PBE+D3(BJ) predicts that MoReS4 (molybdenum rhenium sulfide) (Pm) (+1% uniaxial strain along [100]) has an average volume per atom of 17.1 Å3/atom.
SevenNet-l3i5 (machine-learned potential) predicts that lead magnoniobate (Pb3MgNb2O9) (P-3m1) has an average volume per atom of 13.8 Å3/atom.
LDA predicts that PbHfO2S (P4/mmm) has an average volume per atom of 16.5 Å3/atom.
PBEsol gives B35 iron monogermanide an average volume per atom of 13.8 Å3/atom. As measured, FeGe (P213) has a volume of 12.89 Å³/atom (diffraction).
PBEsol predicts that ordered In0.875Al0.125P0.375Sb0.625 (P3m1) (+2.4% biaxial strain in the (0001) plane) has an average volume per atom of 31.1 Å3/atom.
PET-OMAD-S (machine-learned potential) predicts that SnHgSeTe (P4/mmm) has an average volume per atom of 26.7 Å3/atom.
PBEsol gives Al3B2As5 (R3m) an average volume per atom of 19.1 Å3/atom.
PET-OMat-S (machine-learned potential) predicts that VNbMo2O10 (vanadium niobium molybdenum oxide) (P4mm) (remark: doubtful: it relaxed to a cell whose proportions differ from the given one's by over 8%) has an average volume per atom of 14.5 Å3/atom.
PBEsol gives antiperovskite La3AlC an average volume per atom of 27.0 Å3/atom.
MACE-MPA-0+D3(BJ) (machine-learned potential) predicts that AlB3N4 (Imm2) (at 1.5 GPa) has an average volume per atom of 9.5 Å3/atom.
r2SCAN predicts that the W-Ag compound W3Ag (Pm-3m) has an average volume per atom of 16.0 Å3/atom.
LAK gives the Pd-In-Sn compound Pd8In3Sn (P-6m2) an average volume per atom of 18.0 Å3/atom.
r²SCAN+D3(BJ)-ATM predicts that Ba3ZrTi2O9 (barium zirconium titanium oxide) (Amm2) (+1% biaxial strain in the (001) plane) has an average volume per atom of 13.6 Å3/atom.
r²SCAN+rVV10 gives NaB (sodium boride) (P63/mmc) an average volume per atom of 14.9 Å3/atom.
GFN1-xTB (tight binding) gives Ga5AlAs6 (gallium aluminum arsenide) (P3m1) an average volume per atom of 23.7 Å3/atom.
PBE predicts that SiGe (C2/c) (at 1.5 GPa) has an average volume per atom of 21.7 Å3/atom.
PET-OMat-S (machine-learned potential) gives Al3B5N8 (Cm) (+1% uniaxial strain along [100]) an average volume per atom of 7.7 Å3/atom.
PBE predicts that potassium lutetium sulfide (KLuS2) (R-3m) has an average volume per atom of 25.2 Å3/atom. In the lab, KLuS2 (R-3m) shows a volume of 24.61 Å³/atom (301 K, diffraction).
GFN1-xTB (tight binding) gives Ti4MoC5 (titanium molybdenum carbide) (R-3m) (+1.5% uniaxial strain along [0001]) an average volume per atom of 10.0 Å3/atom.
optB86b-vdW predicts that fcc nickel has an average volume per atom of 10.6 Å3/atom. Experiment gives it a volume of 10.94 Å³/atom (diffraction).
PBEsol gives SnSi6C3 (Cm) (at 3 GPa) an average volume per atom of 13.4 Å3/atom.
SevenNet-0 (machine-learned potential) predicts that W3GeSi5 (Imm2) has an average volume per atom of 14.0 Å3/atom.
EAM (force field) gives the Mo-Cu-Ni-Al compound Mo2CuNiAl8 (P4/mmm) (-2.4% biaxial strain in the (100) plane) an average volume per atom of 20.0 Å3/atom.
rVV10 predicts that 1T-palladium diselenide has an average volume per atom of 21.1 Å3/atom. Experiment gives PdSe2 (Pbca) a volume of 21.20 Å³/atom (diffraction).
PBEsol predicts that the Ag-Cu-In compound AgCuIn2 (Pmm2) (at 4 GPa) has an average volume per atom of 17.8 Å3/atom.
PET-OMat-S (machine-learned potential) predicts that monoclinic Nb6C5 (+3% biaxial strain in the (010) plane) has an average volume per atom of 12.9 Å3/atom. In the lab, unstrained Nb6C5 (C2/m) shows a volume of 12.00 Å³/atom (diffraction).
r²SCAN+D3(BJ) predicts that CuGaI4 (P2/m) (at 6 GPa) has an average volume per atom of 26.4 Å3/atom. In experiments on CuGaI4 (I-4) at ambient pressure, the volume is 35.91 Å³/atom (diffraction).
PBE predicts that Na2NiCoAs2 (sodium nickel cobalt arsenide) (P-4m2) (-2.25% biaxial strain in the (110) plane) has an average volume per atom of 17.5 Å3/atom.
SevenNet-0 (machine-learned potential) predicts that gallium(III) antimonide (GaSb) (Pa-3) has an average volume per atom of 27.2 Å3/atom.
LDA gives the Ni-In compound Ni2In3 (P-3m1) (at 6 GPa) an average volume per atom of 16.2 Å3/atom. Experiment gives Ni2In3 (P-3m1) at ambient pressure a volume of 17.65 Å³/atom (diffraction).
WC gives fluorite-type PtAl2 (Fm-3m) an average volume per atom of 17.4 Å3/atom. When it is measured, the volume is 17.20 Å³/atom (diffraction).
PBE gives PtGe3S2Se2 (Imm2) an average volume per atom of 19.9 Å3/atom.